First-principles data

La6MgSi (P4/mmm) by PET-OMAD-S (machine-learned potential) => V/N 29.5 Å³/atom
cubic SrCsBr3 (Pm-3m) by PBEsol => V/N 41.1 Å³/atom
Co13Er3C2 (P6/mmm) by PBE => V/N 12.5 Å³/atom
hexagonal CrSi2, ε_[0001] = +1.2%, uniaxial by LDA => V/N 11.5 Å³/atom; vs observed: unstrained CrSi2 (P6422): volume 12.02 Å³/atom (diffraction)
TlMo3Te3 (P6_3/m) by PBEsol => V/N 25.1 Å³/atom; vs observed: volume 25.20 Å³/atom (diffraction)
anatase TiO2 (I41/amd) by revTPSS => V/N 11.7 Å³/atom; vs observed: volume 11.35 Å³/atom (298 K, diffraction)
SrCaHfIrO6 (I-4) by MACE-MPA-0 (machine-learned potential) => V/N 12.9 Å³/atom
ordered Zr0.25Ti0.75O2 (Immm), (001) biaxial strain, ε = +2% by r²SCAN => V/N 11.4 Å³/atom
D022 Al3V by r²SCAN => V/N 14.4 Å³/atom
Nb2Ta2ZrN5 (R3m) by PBE => V/N 11.0 Å³/atom
IrLi8O6 (R-3), at 2.5 GPa by r²SCAN => V/N 8.2 Å³/atom
Ni2CoMn (Pmmm), ε_[001] = -1.5%, uniaxial by PBE => V/N 11.1 Å³/atom
2H-Si0.5Ge0.5, (0001) biaxial strain, ε = +3% by SCAN => V/N 22.2 Å³/atom
TaNaSO2 (P4/mmm), (110) biaxial strain, ε = -2% by r²SCAN => V/N 14.9 Å³/atom
Ga2AlP3 (P3m1) by PW91 => V/N 21.1 Å³/atom
Sb2TiFeO6 (Pmm2) by SevenNet-l3i5 (machine-learned potential) (remark: not the ground state) => V/N 14.6 Å³/atom
TlAlH4 (I4/mcm), +1.5% biaxial strain in the (001) plane by PW91 => V/N 12.2 Å³/atom
ordered W0.75Mo0.25Si2 (C2/m), (010) biaxial strain, ε = +3% by PBEsol => V/N 14.0 Å³/atom
Mo3Sb7 (Im-3m), at 2 GPa by r²SCAN => V/N 21.9 Å³/atom
Cd2Hg2STe3 (Pm) by PET-OMAD-S+D3(BJ) (machine-learned potential) => V/N 30.7 Å³/atom
beta-tin Si (I41/amd) by PET-MAD-S 1.6 (machine-learned potential) => V/N 15.2 Å³/atom; vs observed: Si (Fd-3m): volume 20.02 Å³/atom (diffraction)
ordered Si0.5Ge0.2Sn0.3 (Cm), (001) biaxial strain, ε = +2% by PET-OMat-S (machine-learned potential) => V/N 25.7 Å³/atom
W2Ta4HfC7 (R3m), (0001) biaxial strain, ε = -0.75% by PET-OMat-S (machine-learned potential) => V/N 11.1 Å³/atom
h-MgO, at 8 GPa by rigid-ion Morse (force field) => V/N 10.7 Å³/atom; vs observed: MgO (Fm-3m) at ambient pressure: volume 9.33 Å³/atom (diffraction)